DFT results

| Formula | Space group | System | Functional | Remark | top zone-centre optical mode [1/cm] | experimental value |
|---|---|---|---|---|---|---|
| zinc-blende ZnS | - | (001)-plane biaxial strain: +3% | PET-OMat-S (machine-learned potential) | without LO-TO splitting | 248 | unstrained ZnS (F-43m): highest zone-centre phonon 277 cm⁻¹ (Raman scattering at room temperature) |
| FeAl (iron monoaluminide) | Pm-3m | +1.6% equibiaxial strain in (001), other strain components zero | EAM (force field) | without LO-TO splitting | 245 | - |
| ScAl3C3 | P63/mmc | - | r²SCAN | without LO-TO splitting | 836 | - |
| diamond cubic elemental silicon | Fd-3m | - | GGA-PBEsol | without LO-TO splitting | 509 | highest zone-centre phonon 15.56 THz (diamond, Raman spectroscopy) |